First-principles data

[r2SCAN] shandite-type Ni3In2Se2: unit-cell edge length a = 5.422 angstrom, c-axis length = 14.16 angstrom, D_calc = 7.788 g/cm^3, average nearest-neighbor distance = 2.412 angstrom, shortest Ni–neighbor distance in the first coordination shell = 2.268 angstrom, longest Ni bond length in the first coordination shell = 2.268 angstrom; vs experiment: a = 5.43, c = 14.24 Å (295 K, powder XRD)
[r2SCAN+D3(BJ)] Hf2Zr2Se7Te in Cm, no. 8, under 1.5 GPa pressure: unit-cell edge length a = 25.35 angstrom, b-axis length = 3.759 angstrom, c-axis length = 6.519 angstrom, D_calc = 6.748 g/cm^3, average nearest-neighbor distance = 2.676 angstrom, shortest Zr–neighbor distance in the first coordination shell = 2.658 angstrom
[r2SCAN] RePd5 in Cmmm, no. 65: unit-cell edge length a = 3.898 angstrom, b-axis length = 11.67 angstrom, c-axis length = 3.891 angstrom, D_calc = 13.48 g/cm^3, average nearest-neighbor distance = 2.697 angstrom, shortest Pd–neighbor distance in the first coordination shell = 2.687 angstrom
[r2SCAN] Sc5Ge3 in P63/mcm, no. 193: unit-cell edge length a = 7.936 angstrom, c-axis length = 5.902 angstrom, D_calc = 4.567 g/cm^3, average nearest-neighbor distance = 2.757 angstrom, shortest Ge–neighbor distance in the first coordination shell = 2.724 angstrom, longest Ge bond length in the first coordination shell = 3.405 angstrom; vs experiment: a = 7.94, c = 5.88 Å (hexagonal)